| Compound | Symmetry | Case | Functional | Cell volume per atom [Å³ per atom] | expt. |
|---|---|---|---|---|---|
| InTlBr6 | R-3 | - | r2SCAN | 30.8 | - |
| Al5N2PAs2 | R3m | - | PBEsol | 16.9 | - |
| HfZrMoTiO8 | P222 | uniaxial [010] strain of -0.8% | r2SCAN | 10.6 | - |
| MoF6 | P-31m | - | rev-vdW-DF2 | 14.4 | MoF6 (Pnma): volume = 14.84 Å³/atom (diffraction) |
| Rh2NiCuAl6 | Amm2 | - | r2SCAN | 13.4 | - |
| Au2NiSn | R3m | - | r2SCAN | 18.4 | - |
| Cu2HfTe3 | C2/m | uniaxial [100] strain of -1.2% | HSE06 | 24.9 | unstrained Cu2HfTe3 (C2/m): volume = 24.42 Å³/atom (diffraction) |
| Sc3Ni2Cu | P-3m1 | ε_biax = -2.4% in the (0001) plane | PBEsol | 15.2 | - |
| Y2Ga2Ge2N | I4/mmm | - | r2SCAN | 18.8 | - |
| Zn8Sn | I4/mmm | - | PET-OMat-S (machine-learned potential) | 16.8 | - |
| Cu3As | Pm-3m | - | r2SCAN+D3(BJ) | 22.9 | Cu3As (P-3c1): volume = 13.48 Å³/atom (diffraction) |
| Ti2Si3C5 | I-4m2 | - | r2SCAN | 11.4 | - |